Calculated properties

LDA run on In4Te2SeS (Cm, no. 8) (remark: doubtful: it includes the strain energy of another functional's geometry) finished: ΔH_f = -0.34 eV atom⁻¹
MACE-MPA-0 (machine-learned potential) run on Hf2NbTi5Si8 (Pmm2, no. 25) finished: ΔH_f = -0.49 eV atom⁻¹
MACE-MPA-0 (machine-learned potential) run on ZrSi3C4 (P3m1, no. 156) finished: ΔH_f = -0.10 eV atom⁻¹
PBEsol run on Ga4NP2Sb (P-4m2, no. 115) (remark: doubtful: it includes the strain energy of another functional's geometry) finished: ΔH_f = -0.15 eV atom⁻¹
PBE run on Sn2SeTe (R-3m, no. 166) finished: ΔH_f = -0.36 eV atom⁻¹
LDA run on W3ZrS4Se4 (P3m1, no. 156) (remark: doubtful: it includes the strain energy of another functional's geometry) finished: ΔH_f = -0.88 eV atom⁻¹
SevenNet-0 (machine-learned potential) run on NaBiZr2O6 (P4mm) finished: ΔH_f = -2.53 eV atom⁻¹
MACE-MPA-0 (machine-learned potential) run on K2TaBiO6 (P4/mmm, no. 123) finished: ΔH_f = -2.00 eV atom⁻¹
PW91 run on LaGa2 (P6/mmm) finished: ΔH_f = -0.69 eV atom⁻¹; vs measured: formation enthalpy -207.6 kJ/mol (298 K, direct synthesis calorimetry)
PBEsol run on cubic titanium monocarbide finished: ΔH_f = -0.93 eV atom⁻¹; vs measured: formation enthalpy -184 kJ/mol, or -0.9535 eV/atom
PBE run on CdSi4 (Fmmm) (remark: doubtful: it includes the strain energy of another functional's geometry) finished: ΔH_f = 0.36 eV atom⁻¹
LDA run on SnGe2Se2Te (P3m1, no. 156) finished: ΔH_f = -0.21 eV atom⁻¹
SevenNet-0 (machine-learned potential) run on GeZrO3 (Amm2) finished: ΔH_f = -2.34 eV atom⁻¹
SevenNet-0 (machine-learned potential) run on SrIn4 (I4/mmm, no. 139) finished: ΔH_f = -0.29 eV atom⁻¹
PBEsol run on L12 Pt3Ga (Pm-3m, no. 221) finished: ΔH_f = -0.45 eV atom⁻¹; vs measured: formation enthalpy -165 kJ/mol (powder, direct synthesis calorimetry at 1373 K)
rev-vdW-DF2 run on PtSbSe3 (C2/m, no. 12) finished: ΔH_f = -0.21 eV atom⁻¹
PBEsol run on In4NPAs2 (R3m) finished: ΔH_f = 0.00 eV atom⁻¹
LDA run on PbSi3C2Ge2 (P3m1, no. 156) (remark: doubtful: it includes the strain energy of another functional's geometry) finished: ΔH_f = 0.21 eV atom⁻¹
PET-OMat-S (machine-learned potential) run on BP (P63/mmc) finished: ΔH_f = 0.81 eV atom⁻¹; vs measured: BP (F-43m): formation enthalpy -115 kJ/mol (give or take 0.024, from β-rhombohedral boron and white phosphorus, at 298 K, by fluorine combustion calorimetry)
PET-OMAD-S (machine-learned potential) run on Pt3In7 (Im-3m, no. 229) finished: ΔH_f = -0.44 eV atom⁻¹
r2SCAN+rVV10 run on TiV2NbO8 (Cmm2) (remark: doubtful: it includes the strain energy of another functional's geometry) finished: ΔH_f = -2.91 eV atom⁻¹
PBE run on K2TaNbO6 (P4/mmm) finished: ΔH_f = -2.59 eV atom⁻¹
rSCAN run on In3PAsBi (Pm, no. 6) (remark: doubtful: it includes the strain energy of another functional's geometry) finished: ΔH_f = -0.20 eV atom⁻¹
MS2 run on GaAlNAs (R3m, no. 160) finished: ΔH_f = -0.29 eV atom⁻¹
PBE run on ScTiO3 (R-3c, no. 167) finished: ΔH_f = -3.03 eV atom⁻¹
MACE-MPA-0 (machine-learned potential) run on Cd2SeTe (R-3m, no. 166) (remark: doubtful: it includes the strain energy of another functional's geometry) finished: ΔH_f = -0.38 eV atom⁻¹
PBEsol run on In7N4P3 (R3m, no. 160) finished: ΔH_f = 0.06 eV atom⁻¹
PBEsol run on silicon dioxide (SiO2) (C2/m, no. 12) finished: ΔH_f = -2.71 eV atom⁻¹; vs measured: SiO2 (low-temperature quartz, P3121): formation enthalpy -911.5 kJ/mol (298 K)
PBE run on HfTi3NbN5 (R3m, no. 160) finished: ΔH_f = -1.58 eV atom⁻¹
MACE-MPA-0 (machine-learned potential) run on Ba2PSbSe6 (Fm-3m) finished: ΔH_f = -0.78 eV atom⁻¹
PBEsol run on lanthanum orthoferrite (LaFeO3) (Imma, no. 74) finished: ΔH_f = -2.51 eV atom⁻¹; vs measured: LaFeO3 (Pnma): formation enthalpy -1374 kJ/mol (298 K)
PBE run on barium monogermanide (BaGe) (Cmcm, no. 63) finished: ΔH_f = -0.60 eV atom⁻¹